Calculated properties

We ran r2SCAN+rVV10 on a (110) slab of Zn3AsTe2 (Cmc21, orthorhombic) and found that its E_surf is 0.51 J m⁻². When the (10-12) surface of LaY2Ag3F12 (P3) is calculated with r2SCAN meta-GGA, the E_surf is 0.62 J m⁻². When Zr6ON (R32, rhombohedral) is calculated with RPBE, the H adsorption energy (RPBE) is -1.04 eV. We ran r2SCAN (on a learned potential's structures, which DFT didn't relax again where its forces were small, with any size correction from that potential's own relaxations) on tungsten trioxide (R3c, rhombohedral) (ion: Cu, by: interstitial, directions: 1) and found that its migration energy Em of Cu_i along the easiest route is 0.82 eV. We ran HSE06 hybrid DFT on AgMgAlS3 (C2221, orthorhombic) and found that its net spin moment is 0.00 μ_B/atom. We ran HSE06 hybrid DFT on Th2N2Te (P-3m1) and found that its atomic volume is 21.7 A^3/atom. In experiments on Th2N2Te (I4/mmm), the volume is 21.81 Å³/atom (diffraction). We ran HSE06 hybrid DFT on SrCa2Pb4S7 (P1, triclinic) and found that its calculated band-gap energy is 2.35 eV. We ran r2SCAN meta-GGA on ordered Ta0.5Nb0.5N (Imm2, orthorhombic) and found that its density is 11.59 g/cm3, its decomposition energy ΔEd (compound minus competing phases) is 17 meV/atom, its atomisation energy per atom is 7.33 eV per atom and its total DOS at the Fermi energy is 0.03 per eV per atom. We ran r2SCAN meta-GGA on a (001) slab of Rh3Al2 (I4/mmm, tetragonal) and found that its workfunction is 4.26 eV. We ran r2SCAN+rVV10 on Au2TeBr6 (R-3) and found that its calculated band-gap energy is 1.54 eV. When Ag2Hg4Ni3F30 (P-1) is calculated with r2SCAN+rVV10, the modulus of rigidity (G) is 11 GPa and the Young's modulus E is 31 GPa. We ran r2SCANh on LiSiSe2 (P-1) and found that its atomic volume is 22.8 A^3/atom.